Simulation summary

Crystal, Symmetry, Case, Method, Remark, Result, measured
BaCaTaNbO₆, F4̄3m, -, optB88-vdW, -, density of states within about 0.2 eV of the Fermi level 0.282 states/eV per atom, -
FeRu₃, Pmm2, -, MS-PBEl, -, calculated band gap 0.00 eV, -
Sc₅PdGa₄, P4/mmm, -, PET-OMat-S (machine-learned potential), -, volume 18.8 Å³/atom, -
CsZnAs₃O₆, R3, -, DFT-PBEsol, -, volume 18.2 Å³/atom, -
Ba₈Cu₃Pd₃Zn₂, P1, -, DFT-PBEsol, -, formation energy -0.23 eV/atom, -
Fe₂GaC, P6₃/mmc, -, SevenNet-0 (machine-learned potential), not the ground state; without LO-TO splitting, highest zone-center phonon 517 cm-1, -
18R-ZnS, -, -, DFT (LDA), -, volume 19.0 Å³/atom, ZnS (P63mc): volume 19.81 Å³/atom (diffraction)
Ti₆AgSe₈, R3̄, -, DFT-PBEsol, -, elastic constant C33 126.0 GPa; elastic constant C44 9.96 GPa; Poisson's ratio (Hill average) 0.417; longitudinal speed of sound in a polycrystal 3.548 km/s; transverse speed of sound in a polycrystal 1.335 km/s; elastic Debye temperature 163.2 K, -
HfTi₅Sn₂O, Cm, at the lattice parameters of Ti₅CrSn₂O, DFT-PBEsol, -, calculated band gap 0.00 eV, -
Sc₆AlGaO, P4₂/mmc, -, SCAN, doubtful: it includes the strain energy of another functional's geometry, energy relative to the F-43m order 0.045 meV/atom, -
In₃Al₂P₅, R3̄m, -, GFN1-xTB (tight binding), doubtful: the cell isn't fully relaxed, volume 18.8 Å³/atom, -
FePd2Pt5, I4/mmm, at 1.5 GPa, BEEF-vdW, -, density of states within about 0.2 eV of the Fermi level 1.041 states/eV per atom; spin polarisation near the Fermi level -8.95 %; largest spin moment on one atom 3.279 μB, -
Hg3Zn5S6Te2, P3m1, "+1% uniaxial strain along [0001], other dimensions held", DFT-r2SCAN, doubtful: the gap is so narrow that the bands may be crossed or inverted, calculated smallest direct gap 0.058 eV, -
W₂CrMn, Fm3̄m, at the lattice parameters of Nb₂CrMn, DFT-HSE06, -, density of states within about 0.2 eV of the Fermi level 0.470 states/eV per atom; spin polarisation near the Fermi level 15.76 %; shear modulus (Hill average) 81.56 GPa; Young's modulus (Hill average) 215.3 GPa; elastic constant C11 296.1 GPa; elastic constant C12 150.6 GPa, -
Rb₂Cu₂STe, Amm2, uniaxial strain ε = +1.5% along [010], DFT-PBEsol, -, volume 33.4 Å³/atom, -
MnPt₂Al₄, R3̄m, -, SOGGA, -, magnetic moment 0.29 μB/atom, -